Compound; Space group; Case; Theory; Atomic volume [Å^3/atom]; observed
MgLu2O4; I4/mmm, #139; at 4.5 GPa; MACE-MPA-0+D3(BJ) (machine-learned potential); 10.9; -
Au3TaS2Te2; Cmm2, #35; -1.6% biaxial strain in the (010) plane; LDA; 25.9; -
NbCrGe; P-62m, #189; -; MACE-MPA-0 (machine-learned potential); 14.9; -
GeCSi10; Cm; -; GGA-PBE; 18.9; -
Na2TaNbO6; R-3, #148; -3% uniaxial strain along [0001]; GGA-PBE; 12.0; -
CuCl2 (copper(II) chloride); P4/mmm, #123; -; PBE+D3(BJ); 24.9; CuCl2 (C2/m): volume = 21.92 Å³/atom (diffraction)
α-HAlO2; -; -; GGA-PBE; 7.5; volume = 7.38 Å³/atom (diffraction)
Cs2SnI6 (cesium hexaiodostannate); Fm-3m, #225; -1% biaxial strain in the (110) plane; r²SCAN+D3(BJ)-ATM; 44.0; unstrained Cs2SnI6 (Fm-3m): volume = 43.67 Å³/atom (293 K, diffraction)
rutile tungsten dioxide; P42/mnm, #136; +2.4% biaxial strain in the (001) plane; PET-OMAD-S (machine-learned potential); 11.4; unstrained WO2 (P21/c): volume = 11.09 Å³/atom (diffraction)
ordered PbSe0.5Te0.5; R-3m, #166; at 0.5 GPa; GGA-PBEsol; 30.4; -
CSi2; C2/m, #12; -; GGA-PBE; 13.4; -
W3GeSi5; Imm2, #44; +1.6% biaxial strain in the (001) plane; GGA-PBE; 14.3; -
ordered CdSe0.2Te0.8; R3m, #160; -1.6% biaxial strain in the (0001) plane; bond-order (force field); 32.0; -
AuBi2Sb2; Aea2; -; GGA-PBEsol; 27.5; -
Ba3HfNb2O9; P4/mmm, #123; -; GGA-PBEsol; 13.7; -
MoC (molybdenum monocarbide); P4/nmm, #129; at 10 GPa; r²SCAN; 10.1; -
HfGeSi4N8; F-43m; -; GGA-PBE; 9.7; -
VWGe2Si2; P4/mmm, #123; -2% biaxial strain in the (001) plane; r²SCAN; 13.4; -
HfSn3O8; P2/m, #10; +1.2% biaxial strain in the (001) plane; PET-MAD-S 1.6 (machine-learned potential); 12.3; -
Sc3Al2GaN6; Pmm2; -; r²SCAN; 10.1; -
hexagonal germania; -; +1.5% uniaxial strain along [11-20]; rigid-ion Morse (force field); 17.0; unstrained GeO2 (P3121): volume = 13.54 Å³/atom (298 K, diffraction)
Hg4MgSeTe4; I-4, #82; +0.75% uniaxial strain along [110]; GGA-PBE; 35.1; -
PbSnPBi; R3m, #160; at 1 GPa; GGA-PBE; 33.6; -
ordered NiGe0.25Si0.75; R3, #146; +3% biaxial strain in the (10-10) plane; GGA-PBE; 12.4; -